Simulation summary

## AlB2-type TiB2 in P6/mmm, at 12 GPa
PW91 results
density of electronic states g(E) within roughly 0.2 eV on either side of the Fermi level: 0.121 states/eV per atom

## cubic perovskite strontium zirconium trioxide
MACE-MPA-0 (machine-learned potential) results
mean atomic volume: 14.8 Å3/atom
lab value: SrZrO3 (Pnma): volume 13.79 Å³/atom (diffraction)

## Al5InN6 in P31m, -3% biaxial strain in the (0001) plane
PBE results
total energy per atom referenced to zero strain: 27.53 meV/atom
average of the two in-plane principal stresses (tension taken as positive): -13.52 GPa

## Ga5AlSb6 in P3m1, -1.5% biaxial strain in the (11-20) plane
PET-OMAD-S+D3(BJ) (machine-learned potential) results
mean atomic volume: 27.1 Å3/atom

## MgZnO2 in Pmc21
WC results
bulk modulus B_0: 137 GPa

## Si4GeC3 in P-43m
vdW-DF-cx results
remark: doubtful
density of electronic states g(E) within roughly 0.2 eV on either side of the Fermi level: 0.116 states/eV per atom

## IrPdSi2 in Pmm2
PBEsol results
remark: doubtful: it includes the strain energy of another functional's geometry
formation energy from the elements: -0.58 eV per atom

## cubic rhenium(VI) oxide in Pm-3m, started as Pm-3m
PBEsol results
formation energy from the elements: -1.72 eV per atom
lab value: formation enthalpy -605.4 kJ/mol

## sodium orthostannate (Na4SnO4) in P-1, +2% uniaxial strain along [001]
PBE0@PBE results
calculated energy band gap: 4.36 eV

## TiMo2TaS8 in P3m1
PBEsol results
remark: doubtful: it includes the strain energy of another functional's geometry
formation energy from the elements: -1.10 eV per atom

## gallium monophosphide (GaP) in R-3m, +1.5% biaxial strain in the (0001) plane, other dimensions held
LDA results
total energy per atom referenced to zero strain: 5.638 meV/atom
average of the two in-plane principal stresses (tension taken as positive): 2.928 GPa

## Ru2Pt in P-3m1
PBEsol results
bulk resistivity × MFP, c direction: 8.575 10⁻¹⁶ Ω m²

## B3 aluminium arsenide
GFN1-xTB (tight binding) results
H_V (empirical estimate): 4.157 GPa
aggregate compressional wave velocity V_P: 5.151 km s⁻¹
polycrystalline transverse sound velocity: 2.656 km s⁻¹
Θ_D (elastic): 317.5 K
lab value: microindentation hardness 500 kgf/mm² (sphalerite), longitudinal speed of sound 5.7 km/s (approximate, derived from GaAs/AlAs superlattice line frequencies with elastic model, along growth axis, Raman folded acoustic phonons), Debye temperature 416 K (single crystal)

## MnGa4 in Im-3m, +2.4% biaxial strain in the (001) plane, other dimensions held
PBE results
net magnetization: 0.00 μB per atom

## In3GaSe4 in I-42m
PBEsol results
formation energy from the elements: -0.48 eV per atom

## B2 rhodium aluminide, at 3 GPa
PBE results
remark: without LO-TO splitting
ω_max(Γ): 287 1/cm

## Mn3SnN in R-3m, +0.8% biaxial strain in the (0001) plane
optB88-vdW results
net magnetization: 0.00 μB per atom
lab value: unstrained Mn3SnN (perovskite, Pm-3m): saturation moment per atom 0.396 μB (ferromagnetic, per Mn atom)

## SnSiO4 in F222, -3% biaxial strain in the (001) plane
PBE results
maximum first-shell O–neighbour separation r_max: 1.971 Å
strain component in the direction normal to (001): 4.111 %

## Mg2Zn3S4Se in R3m
PBE results
m_h* (harmonic average over directions): 0.433 m_0

## CuGaW2O8 in P2, +0.75% biaxial strain in the (100) plane
PBEsol results
maximum first-shell Cu–neighbour separation r_max: 2.190 Å
strain component in the direction normal to (100): -0.754 %

## BaCaZr2O6 in Amm2
PBEsol results
mass density: 5.343 g/cm3
nearest-neighbor distance averaged over all atoms: 2.146 Å
lattice parameter along the a axis: 4.123 Å
unit-cell parameter b: 8.161 Å
lattice parameter c: 8.419 Å
mean distance between the zirconium site and the 5 closest atoms: 2.067 Å

## In3GaO6 in R3
PBE results
formation energy from the elements: -1.67 eV per atom

## Zr4C3N in R-3m
PBEsol results
lattice parameter along the a axis: 3.286 Å
lattice parameter c: 32.12 Å
mass density: 6.883 g/cm3
nearest-neighbor distance averaged over all atoms: 2.299 Å
smallest first-neighbour distance of carbon: 2.278 Å
maximum first-shell C–neighbour separation r_max: 2.359 Å

## SnPbSi4Ge6 in C222
PBE results
formation energy from the elements: 0.12 eV per atom